Calculated properties

* FeCoNi (space group P3m1): PBEsol lattice constant a 2.457 Å, lattice constant c 6.097 Å, density 9.036 g/cm³, mean distance to the nearest neighbour 2.457 Å, shortest distance from Ni to its first shell of neighbours 2.457 Å, longest distance from Ni to its first shell of neighbours 2.478 Å
* Sc2H3P3O9 (space group P63/m): HSE03 calculated smallest direct gap 6.425 eV
* InS, sheet, -1.5% uniaxial strain in its plane, at right angles to a shortest lattice vector: TPSS electron affinity 4.24 eV
* MgZnO2 (space group Pmc2_1): PBE lattice constant a 3.305 Å, lattice constant b 5.677 Å, lattice constant c 5.233 Å, density 4.116 g/cm³, mean distance to the nearest neighbour 1.988 Å, shortest distance from Zn to another atom 2.001 Å
* LiSbTi2S6 (space group R3), under uniaxial strain of +1.5% in the [0001] direction, other dimensions fixed: PBE calculated smallest direct gap 0.775 eV
* InBNSb (space group P3m1): revTPSS (remark: doubtful: it includes the strain energy of another functional's geometry) formation energy 0.20 eV per atom
* D022 tantalum trialuminide: EAM (force field) volume 16.8 Å³ per atom [lab value: volume 15.75 Å³/atom (293 K, diffraction)]
* Cu4In7Sn (space group P-43m): PBE volume 21.6 Å³ per atom
* AgMgN (space group P6_3/mmc): r²SCAN (remark: doubtful) density of states within about 0.2 eV of the Fermi level 0.138 states/eV per atom
* hcp elemental ruthenium (space group P6_3/mmc), +2% biaxial strain parallel to (0001): PBEsol calculated band gap 0.00 eV [lab value: unstrained Ru (P63/mmc): band gap 0 eV (a metal, no gap)]
* MnFeNiO4 (space group Imma): r²SCAN net magnetic moment 0.14 μB per atom
* MoCrO6 (space group Pm): PET-OMAD-S+D3(BJ) (machine-learned potential) (remark: without LO-TO splitting) highest zone-center phonon frequency 1041 cm⁻¹
* GaAlP2 (space group Pmc2_1): LDA hole mass (harmonic mean over directions) 0.325 m_e
* MnFeNi6 (space group P4/mmm), ε_[001] = +3%, uniaxial: LDA net magnetic moment 1.14 μB per atom
* WMo (space group Cmmm), -3.6% biaxial strain in the (001) plane: PBE density of states within about 0.2 eV of the Fermi level 0.566 states/eV per atom, energy relative to the unstrained cell 68.45 meV/atom, mean in-plane stress, positive in tension -20.15 GPa
* ScHO2 (space group Cmc2_1), at 4 GPa: rev-vdW-DF2 (remark: without LO-TO splitting) highest zone-center phonon frequency 2900 cm⁻¹